AgCuCdSiTe4 (I-4), -1% biaxial strain in the (110) plane; SevenNet-l3i5 (machine-learned potential); V/N: 30.1 Å³ per atom
Ag$_2$WTe$_4$ (silver tungsten telluride) (I$\bar{4}$2m, No. 121); rVV10; V/N: 32.0 Å³ per atom
Ba$_2$Nb$_2$O$_7$ (barium niobium oxide) (C2/m, No. 12), ε_[010] = -3%, uniaxial; LDA; V/N: 19.1 Å³ per atom
vanadium digermanide (I4/mmm, No. 139); r2SCAN+D3(BJ)-ATM; V/N: 14.3 Å³ per atom
K3HCl2 (P-3m1); r2SCAN+rVV10; V/N: 27.9 Å³ per atom
Ti5Co (P4/mmm); r²SCAN; V/N: 15.9 Å³ per atom
Mg$_3$CdS$_4$ (magnesium cadmium sulfide) (P$\bar{4}$3m, No. 215); HSEsol; V/N: 22.8 Å³ per atom
Cs2PdC2 (P-3m1); r²SCAN; V/N: 29.6 Å³ per atom [expt.: volume = 29.02 Å³/atom (diffraction)]
N4IBr3Cl4 (P-1); r2SCAN+D3(BJ); V/N: 28.5 Å³ per atom
W$_4$AlC$_2$As (P$\bar{6}$m2, No. 187); r²SCAN; V/N: 13.4 Å³ per atom
Ti2CuGe (P4/mmm), -0.5% biaxial strain in the (001) plane; optB88-vdW; V/N: 14.8 Å³ per atom
AgNCO (P2$_1$/m, No. 11), ε_[100] = -3%, uniaxial; r2SCAN+D3(BJ); V/N: 14.0 Å³ per atom [expt.: unstrained AgNCO (P21/m): volume = 14.89 Å³/atom (diffraction)]
1T-SnSSe; r2SCAN+D3(BJ); V/N: 24.6 Å³ per atom
hafnium disulfide (C2/m, No. 12); r²SCAN; V/N: 22.6 Å³ per atom
InRh2NiC (P4/mmm); SCAN+rVV10; V/N: 12.7 Å³ per atom
Mg$_3$HgTe$_4$ (magnesium mercury telluride) (P$\bar{4}$3m, No. 215), at p = 4 GPa; r²SCAN; V/N: 31.3 Å³ per atom
V-Rh compound VRh (Cmmm, No. 65); AM05; V/N: 13.1 Å³ per atom [expt.: VRh (P4/mmm): volume = 13.58 Å³/atom (diffraction)]
zinc peroxide (Pa$\bar{3}$, No. 205), +0.5% isotropic strain within the (110) plane; PBEsol+D3; V/N: 9.6 Å³ per atom
B$_2$NP (Pmc2$_1$, No. 26), +1.2% isotropic strain within the (001) plane; GFN1-xTB (tight binding); V/N: 9.0 Å³ per atom
IrSbTe (P2$_1$3, No. 198); HSE06; V/N: 21.9 Å³ per atom
NiHgF$_6$ (nickel mercury fluoride) (R$\bar{3}$, No. 148); r²SCAN; V/N: 12.6 Å³ per atom
LuNi2B2C (I4/mmm), +1% uniaxial strain along [001]; PET-MAD-S 1.6 (machine-learned potential); V/N: 10.4 Å³ per atom
HfNbMoN3 (P312); r²SCAN; V/N: 10.9 Å³ per atom
CuAl (Pm-3m), +2.4% biaxial strain in the (001) plane; BEEF-vdW; V/N: 13.4 Å³ per atom [expt.: unstrained CuAl (C2/m): volume = 14.03 Å³/atom (diffraction)]
SrBe$_2$P$_2$ (strontium beryllium phosphide) (P$\bar{3}$m1, No. 164); PET-OMAD-S+D3(BJ) (machine-learned potential); V/N: 16.3 Å³ per atom
cadmium metaniobate (C2/m, No. 12); PBEsol; V/N: 13.2 Å³ per atom
CsNaTe (cesium sodium telluride) (P$\bar{6}$m2, No. 187); vdW-DF-cx; V/N: 42.1 Å³ per atom
MnPtBr$_6$ (manganese platinum bromide) (R$\bar{3}$, No. 148); HISS; V/N: 26.4 Å³ per atom
SrMgAg5 (I-4m2); PET-OMat-S (machine-learned potential); V/N: 21.3 Å³ per atom
Y-Zn-Ga compound Y$_2$ZnGa (P4/mmm, No. 123); PBEsol; V/N: 21.9 Å³ per atom
V6Pd2CuAu (Amm2); r2SCAN+SOC; V/N: 13.8 Å³ per atom
NaLiGa2Se4 (I-4); PBEsol; V/N: 24.9 Å³ per atom